Calculated properties

According to LDA (VWN), wurtzite Si₀.₅Ge₀.₅ in P6₃mc has a computed E_g (direct) of 0.270 eV. At the GW (G0W0 from PBE) level, RbSnBr3 in Pm-3m (+1% biaxial strain in the (111) plane) shows a computed E_g (direct) of 1.233 eV. According to r²SCAN, Ga2AlP2Sb in P3m1 has a computed E_g (direct) of 0.332 eV. According to PBE0@PBE, monoclinic ordered Hf₀.₅Zr₀.₅O₂ in P2₁/c has a computed E_g (direct) of 6.460 eV. At the PBE level, sulvanite-type Cu₃TaSe₄ in P-43m (uniaxial strain ε = -1.5% along [111]) shows a computed E_g (direct) of 1.997 eV. According to HSEsol, rhombohedral ordered Ti₀.₅Zr₀.₅O₂ in R-3m (at p = 10 GPa) has a computed E_g (direct) of 3.281 eV. When Ti0.5Zr0.5O2 (alloy, Pbcn) at ambient pressure is measured, the band gap is 3.65 eV (diffuse reflectance at room temperature). At the B3LYP level, B1 KBr (at p = 2 GPa) shows a computed E_g (direct) of 6.205 eV. As measured, KBr (rock salt, Fm-3m) at ambient pressure has a band gap of 7.4 eV (mostly low-temperature values). At the PBE level, monoclinic Al1 N6 Sc5 in C2/m (biaxial ε_∥ = -1%, (001) plane) (remark: doubtful: the gap is so narrow that the bands may be crossed or inverted) shows a computed E_g (direct) of 0.704 eV. At the GW (G0W0 from PBE) level, trigonal Al1 Ga2 N3 in P3m1 shows a computed E_g (direct) of 3.631 eV. As measured, Al1 Ga2 N3 (alloy, P63mc) has a band gap of 4.09 eV (film, photoluminescence peak). According to PBEsol, A-type Y₂O₃ has a computed E_g (direct) of 4.532 eV. In the lab, Y2O3 (bixbyite, Ia-3) shows a band gap of 5.5 eV. At the PBE level, ZrGeSi2O8 in C2/m (+2.4% biaxial strain in the (001) plane, other dimensions held) shows a computed E_g (direct) of 2.739 eV. According to WC, orthorhombic O6 Pb1 Sr1 Ti2 in Amm2 has a computed E_g (direct) of 2.578 eV. According to HSE06@PBE, a sheet of MoSSe has a computed E_g (direct) of 2.011 eV. At the PBE level, monoclinic ordered Sc₀.₇₅Al₀.₂₅N in Pm shows a computed E_g (direct) of 1.675 eV. According to r²SCAN, MgO in Fm-3m has a computed E_g (direct) of 5.548 eV. As measured, it has a band gap of 7.7 eV (direct, optical). At the LDA level, trigonal As2 Ga2 In1 P1 in P3m1 (remark: doubtful: the gap is so narrow that the bands may be crossed or inverted) shows a computed E_g (direct) of 0.067 eV. At the GW (G0W0 from PBE) level, orthorhombic ordered GeS₀.₅Se₀.₅ in Pmn2₁ ([100] axis strained by -1.5%, remaining dimensions unchanged) shows a computed E_g (direct) of 1.271 eV. Experimentally, unstrained GeS0.5Se0.5 (alloy, Pnma) has a smallest direct gap of 1.38 eV (polarised absorption and photoreflectance). According to PBE0, monoclinic Al3 O6 Sc1 in Cm (biaxial ε_∥ = +3.6%, (100) plane) has a computed E_g (direct) of 6.867 eV. According to LDA, tetragonal ordered Ba₀.₅Sr₀.₅HfO₃ in P4/mmm has a computed E_g (direct) of 3.634 eV. At the PBE level, CsRbZrF6 in P-3m1 (+1.5% uniaxial strain along [1-100]) shows a computed E_g (direct) of 6.949 eV. According to HSE06, orthorhombic Cl1 Cs1 I2 Pb1 in Pmmm (at p = 2 GPa) has a computed E_g (direct) of 3.111 eV. At the HSE06 level, monoclinic Ag4 O4 Pb1 Sr1 in C2 (biaxial ε_∥ = +3%, (010) plane) shows a computed E_g (direct) of 3.028 eV. At the r²SCAN+SOC level, double perovskite LiSr₂ReO₆ in Fm-3m (uniaxial strain ε = +1% along [111]) shows a computed E_g (direct) of 2.191 eV. According to HSE06@PBE, SnZnHgTe3 in Imm2 has a computed E_g (direct) of 1.006 eV. According to GFN1-xTB (tight binding), monoclinic B3 N2 P1 in Cm (uniaxial strain ε = +2.4% along [010]) has a computed E_g (direct) of 2.813 eV. According to PBEsol, trigonal ordered MgS₀.₈₇₅Se₀.₁₂₅ in P3m1 (uniaxial strain ε = -1% along [0001]) has a computed E_g (direct) of 2.721 eV. At the rev-vdW-DF2 level, geikielite (MgTiO₃) shows a computed E_g (direct) of 3.577 eV. In experiments on it, the band gap is 3.7 eV (298 K). At the revPBE level, monoclinic Hf2 S6 Zr1 in C2/m (biaxial ε_∥ = -3%, (001) plane) shows a computed E_g (direct) of 0.666 eV. According to SCAN, tetragonal Al2 La1 O6 Y1 in P4/mmm has a computed E_g (direct) of 4.058 eV. At the PW91 level, tetragonal Ba1 O6 Pb1 Zr2 in P4/mmm shows a computed E_g (direct) of 3.460 eV. According to PBE, monoclinic ordered Pb₂ZnSe₀.₅Te₂.₅ in Pm (uniaxial strain ε = -0.5% along [100]) has a computed E_g (direct) of 0.933 eV. According to HSE06@PBE, SiGe5N8 in Pm has a computed E_g (direct) of 4.031 eV.